Computed values

1. trigonal Se (P3121): rVV10 (remark: doubtful: it relaxed to a cell whose proportions differ from the given one's by over 8%) atomic volume 27 Å³ per atom; vs experiment: volume = 27.26 Å³/atom (diffraction)
2. L12 Ni3Si: HSE06 hybrid DFT (remark: doubtful: it includes the strain energy of another functional's geometry) formation energy from the elements -0.4 eV/atom; vs experiment: formation enthalpy = -35.5 kcal/mol (β', cubic)
3. CuAu-ordered CuAlSe2 (P-4m2): rVV10 formation energy from the elements -0.5 eV/atom
4. Hf3S5Se (Cm): rVV10 atomic volume 23 Å³ per atom
5. Zn3TeN4 (I-42m): DFT (PBEsol) θD^el 469.8 K
6. GdSnN (P4/nmm), external pressure of 0.5 GPa: DFT (PBEsol) ΔV/V0 -1.031 %
7. Be4TeO3 (P-43m): MACE-MPA-0 (machine-learned potential) (remark: doubtful: the cell is unstable against strain in DFT) isotropic shear modulus μ (Hill approximation) 85.80 GPa, Young's modulus E in the Hill approximation 224.3 GPa, Voigt-Reuss-Hill Poisson ratio ν_VRH 0.307, polycrystalline longitudinal sound velocity 8.435 km s⁻¹, S-wave velocity of the polycrystalline material 4.451 km s⁻¹, θD^el 684.4 K
8. InGaAl3As5 (R3m): DFT (PBEsol) directional harmonic mean hole mass ⟨1/mh*⟩⁻¹ 0.163 mₑ, isotropic shear modulus μ (Hill approximation) 36.90 GPa, Young's modulus E in the Hill approximation 93.65 GPa, elastic stiffness constant C11 122.9 GPa, elastic stiffness constant C12 42.51 GPa
9. InGaPBi (P3m1), using the InGaPSb cell parameters: DFT (PBEsol) (remark: without LO-TO splitting) top zone-centre optical mode 339 1/cm
10. ScPtNi2 (P4/mmm), external pressure of 10 GPa: HSE06 hybrid DFT computed electronic band gap 0.0 eV
11. SnHgS2 (P3m1), +0.5% [11-20] uniaxial strain: r2SCAN meta-GGA (remark: doubtful: it relaxed to a cell whose proportions differ from the given one's by over 8%) lowest q = 0 optical phonon frequency ν_opt (minus sign if imaginary) 14.25 1/cm
12. ordered Al0.5Ga0.5Te (Cm): DFT-LDA (remark: doubtful: it includes the strain energy of another functional's geometry) formation energy from the elements -0.3 eV/atom
13. KRb3Ag4Se4 (I4mm): r2SCANh computed electronic band gap 1.5 eV
14. Ta3Nb3As3SbP2 (C2): DFT (PBEsol) formation energy from the elements -0.7 eV/atom
15. Hf2WCu (P4/mmm), using the Ti2WCu cell parameters: AM05 DOS near EF (about ±0.2 eV) 0.774 states/eV per atom, average Fermi velocity 4.537 10⁵ m/s
16. MgPb2ZnTe4 (R3m): HSE06 hybrid DFT formation energy from the elements -0.5 eV/atom